DFT results

vdW-DF-cx run on siderite (iron(II) carbonate) (R-3c, rhombohedral) finished: lattice parameter a = 4.676 angstrom, c lattice constant = 15.047 angstrom; vs observed: a = 4.692, c = 15.38 Å (siderite, single crystal, X-ray diffraction)
rVV10 run on PbVO3Cl (Pnma, orthorhombic) finished: lattice parameter a = 10.154 angstrom, cell length b = 5.325 angstrom, c lattice constant = 7.201 angstrom; vs observed: a = 10.022, b = 5.288, c = 7.171 Å (single crystal, 153 K, single-crystal X-ray diffraction, on the paper's own axes)
DFT (PBEsol) run on Tl2Ba2CaCu2O8 (TBCCO-2212) (I4/mmm, tetragonal) finished: lattice parameter a = 3.814 angstrom, c lattice constant = 29.788 angstrom; vs observed: a = 3.85 Å
vdW-DF-cx run on D022 VAl3 (I4/mmm) finished: lattice parameter a = 3.751 angstrom, c lattice constant = 8.269 angstrom; vs observed: a = 3.78, c = 8.322 Å (tetragonal)
DFT (r2SCAN) run on W10O29 (P2/m) finished: lattice parameter a = 12.075 angstrom, cell length b = 3.776 angstrom, c lattice constant = 23.702 angstrom, angle between the a and c axes = 94.38 degrees; vs observed: a = 12.08, b = 3.782, c = 23.62 Å (polycrystal, powder X-ray diffraction, on the paper's own axes)
LAK run on orthorhombic rhodium monogermanide finished: lattice parameter a = 5.754 angstrom, cell length b = 3.324 angstrom, c lattice constant = 6.567 angstrom; vs observed: a = 5.704, b = 3.215, c = 6.504 Å (orthorhombic MnP-type, Pnma setting, single crystal X-ray diffraction, on the paper's own axes)
r²SCAN0 run on 3R-indium(II) selenide finished: lattice parameter a = 4.022 angstrom, c lattice constant = 26.001 angstrom; vs observed: a = 4 Å (rhombohedral, X-ray diffraction)
AM05 run on LiZnP (F-43m) finished: lattice parameter a = 5.671 angstrom; vs observed: a = 5.779 Å (experimental value quoted from Pearson's Handbook)
rVV10 run on SnP2S6 (R3, rhombohedral) finished: lattice parameter a = 6.090 angstrom, c lattice constant = 19.390 angstrom; vs observed: a = 5.999, c = 19.424 Å (layered rhombohedral R3, hexagonal setting)
optB88-vdW run on hexagonal iron monogermanide finished: lattice parameter a = 4.961 angstrom, c lattice constant = 4.047 angstrom; vs observed: a = 4.993, c = 4.053 Å (B35 (CoSn-type) kagome, single crystal, 270 K, synchrotron single-crystal XRD)
PBE+D3 run on WB4 (P63/mmc) finished: lattice parameter a = 2.929 angstrom, c lattice constant = 10.946 angstrom
BLYP run on thallium copper niobium selenide Tl3CuNb2Se12 (P21/c, monoclinic) (remark: it relaxed far from the starting structure) finished: lattice parameter a = 10.555 angstrom, cell length b = 15.362 angstrom, c lattice constant = 18.281 angstrom, angle between the a and c axes = 120.24 degrees
BEEF-vdW run on orthorhombic zinc silicon nitride finished: lattice parameter a = 5.283 angstrom, cell length b = 6.322 angstrom, c lattice constant = 5.074 angstrom; vs observed: a = 5.246, b = 6.28, c = 5.022 Å (powder XRD, on the paper's own axes)
rev-vdW-DF2 run on AlB2-type terbium diboride finished: lattice parameter a = 3.290 angstrom, c lattice constant = 3.892 angstrom; vs observed: a = 3.28, c = 3.86 Å (hexagonal)
PBE+D3 run on Ruddlesden-Popper Ba3Zr2S7 (P42/mnm, tetragonal) finished: lattice parameter a = 7.074 angstrom, c lattice constant = 25.147 angstrom; vs observed: a = 7.056, c = 25.371 Å (153 K, diffraction)
LAK run on cubic Hf3N4 (I-43d) finished: lattice parameter a = 6.754 angstrom; vs observed: a = 6.701 Å (powder X-ray diffraction)
revPBE+D3 run on pyrophanite (MnTiO3) (R-3) (remark: D3 may have made this false) finished: lattice parameter a = 5.146 angstrom, c lattice constant = 14.278 angstrom; vs observed: a = 5.155, c = 14.18 Å (pyrophanite, ilmenite type, 298 K, X-ray diffraction)
DFT (r2SCAN) run on wurtzite beryllium monoxide (P63mc, hexagonal) finished: lattice parameter a = 2.690 angstrom, c lattice constant = 4.370 angstrom; vs observed: a = 2.698, c = 4.377 Å (alpha, 298 K)
B3LYP run on B2 caesium chloride finished: lattice parameter a = 4.259 angstrom; vs observed: a = 4.123 Å (CsCl type, 298 K)
HSEsol run on CrOCl (chromium(III) oxide chloride) (Pmmn, orthorhombic) finished: lattice parameter a = 3.157 angstrom, cell length b = 3.828 angstrom, c lattice constant = 8.210 angstrom; vs observed: a = 3.179 Å (on the paper's own axes)
r²SCAN-L run on K3SbS4 (potassium tetrathioantimonate) (Cmc21, orthorhombic) finished: lattice parameter a = 10.619 angstrom, cell length b = 11.341 angstrom, c lattice constant = 7.680 angstrom; vs observed: a = 10.731, b = 11.279, c = 7.709 Å (powder, 295 K, synchrotron X-ray diffraction, on the paper's own axes)
B3LYP run on LaB6 (Pm-3m) finished: lattice parameter a = 4.164 angstrom; vs observed: a = 4.156 Å (cubic hexaboride)
revTPSS run on TlPbI3 (thallium lead triiodide) (Cmcm, orthorhombic) finished: lattice parameter a = 4.644 angstrom, cell length b = 15.159 angstrom, c lattice constant = 11.850 angstrom; vs observed: a = 4.625, b = 14.885, c = 11.857 Å (diffraction, on the paper's own axes)
r²SCANh run on gadolinium silver germanide GdAgGe (P-62m, hexagonal) finished: lattice parameter a = 7.185 angstrom, c lattice constant = 4.248 angstrom; vs observed: a = 7.154, c = 4.237 Å (single crystal, single-crystal X-ray diffraction)